First-principles data

DFT-LDA predicts that CuSnO2 (space group P4mm) has a D(E) averaged from about 0.2 eV below to about 0.2 eV above EF of 0.375 states/eV per atom and a Fermi velocity averaged over the Fermi surface of 3.772 10⁵ m/s. GGA-PBEsol predicts that W2MoN3 (space group P-6m2) has a ρ0λ within the basal plane of 6.064 10⁻¹⁶ Ω m², a product of resistivity and electron mean free path along the c direction of 6.158 10⁻¹⁶ Ω m², a polycrystalline Poisson's ratio ν (Hill average) of 0.306, a polycrystalline longitudinal sound velocity of 6.657 km s⁻¹, a speed of sound (shear waves, polycrystal) of 3.519 km s⁻¹ and a Debye temperature (elastic) of 542.5 K. PBE+D3(BJ) gives ScIn2P2As (space group P-6m2) (at 4.5 GPa) a lattice parameter a of 4.350 angstrom, a cell length c of 8.907 angstrom, a volumetric mass density of 4.680 g/cm^3, a ⟨dNN⟩ of 2.512 angstrom, a minimum distance from P to its nearest neighbors of 2.512 angstrom and a maximum first-shell bond length around phosphorus of 2.731 angstrom. GGA-PBEsol gives IrNiSi2 (space group Pmn21) a D(E) averaged from about 0.2 eV below to about 0.2 eV above EF of 0.179 states/eV per atom. GGA-PBEsol predicts that Li3Ga (space group Fm-3m) has a D(E) averaged from about 0.2 eV below to about 0.2 eV above EF of 0.389 states/eV per atom, a modulus of rigidity (Hill average) of 17.93 GPa, a VRH-averaged elastic modulus E of 44.46 GPa and a polycrystalline Poisson's ratio ν (Hill average) of 0.240. GGA-PBEsol predicts that CuPt-ordered GaAlAs2 (space group R3m) has a wavenumber of the lowest-lying optical phonon at the Brillouin zone centre (negative if imaginary) of 63.09 1/cm. DFT-LDA gives TlO4Cl (space group F-43m) (+3% biaxial strain in the (001) plane, other dimensions held) (remark: doubtful) a harmonic mean of the directional hole effective masses of 2.323 m0. PET-MAD-S 1.6 (machine-learned potential) gives YCd2 (space group P6/mmm) (+1.5% biaxial strain in the (11-20) plane) an atomic volume of 24.7 Å3/atom. As measured, unstrained YCd2 (P-3m1) has a volume of 24.09 Å³/atom (diffraction). AM05 predicts that RuCoCuAl3 (space group Amm2) (+2.4% uniaxial strain along [100]) has a magnetization M of 0.07 Bohr magnetons per atom. GGA-PBE gives Ni3Cu3Sn2 (space group Pmm2) (-0.5% biaxial strain in the (001) plane) a D(E) averaged from about 0.2 eV below to about 0.2 eV above EF of 0.546 states/eV per atom and an energy relative to the unstrained structure of 0.413 meV atom⁻¹. HSEsol predicts that Nb2WVO8 (space group Cmm2) (-1.5% biaxial strain in the (001) plane) has a magnetization M of 0.24 Bohr magnetons per atom. GGA-PBE predicts that Hf2CN (space group C2/m) (R-3m order) has a lattice parameter a of 10.77 angstrom, a unit cell dimension b of 3.248 angstrom, a cell length c of 9.199 angstrom, a volumetric mass density of 13.11 g/cm^3 and a ⟨dNN⟩ of 2.290 angstrom. EAM (force field) gives FeCo3PtNi3 (space group P-4m2) a modulus of rigidity (Hill average) of 60.41 GPa, a VRH-averaged elastic modulus E of 162.9 GPa, a second-order elastic constant C11 of 226.8 GPa, a second-order elastic constant C12 of 152.6 GPa, a second-order elastic constant C13 of 163.0 GPa and a second-order elastic constant C33 of 198.7 GPa. PET-OMat-S (machine-learned potential) predicts that Ba2ZrSnO6 (space group P4/mmm) (P4/mmm order with 33% unlike pairs) has an energy difference ΔE with respect to the Fm-3m ordered configuration of 14.06 meV atom⁻¹. GGA-PBE gives a nanosheet of GeSe (+2% biaxial strain in its plane) a computed Eg^dir of 1.265 eV. PBEsol+D3 gives CdZnSe2 (space group P3m1) (on the lattice of CdZnS2) a me* of 0.10 m0. HSE06@PBE predicts that Al4SbAs3 (space group P-43m) has a computed band gap of 1.34 eV. PET-OMat-S (machine-learned potential) gives Mg4Sn3SiN8 (space group P3m1) an E_form of -0.45 eV per atom. GGA-PBE gives KLaTi2O6 (space group Pmm2) (+1.2% uniaxial strain along [001]) an atomic volume of 12.4 Å3/atom. GGA-PBEsol predicts that Fe5Co2MnNi2 (space group P4/mmm) (-1% uniaxial strain along [100]) has an atomic volume of 10.9 Å3/atom. r²SCAN gives Li3SbO4 (space group Pmn21) a me* of 0.57 m0. HSE06@PBE gives MgZnO2 (space group P3m1) (P3m1 order with 50% unlike pairs) a computed band gap of 3.47 eV. When MgZnO2 (alloy, P63mc) is measured, the band gap is 4.5 eV (film). GGA-PBE gives MgHfO3 (space group R-3) a volumetric mass density of 7.127 g/cm^3, a ⟨dNN⟩ of 2.044 angstrom, a lattice parameter a of 5.334 angstrom, a cell length c of 14.23 angstrom and a Hf-site bond length averaged over the 3 nearest neighbours of 2.030 angstrom. PBE+D3(BJ) gives MgSiN2 (space group P-6m2) a D(E) averaged from about 0.2 eV below to about 0.2 eV above EF of 0.617 states/eV per atom and a Fermi velocity averaged over the Fermi surface of 2.060 10⁵ m/s.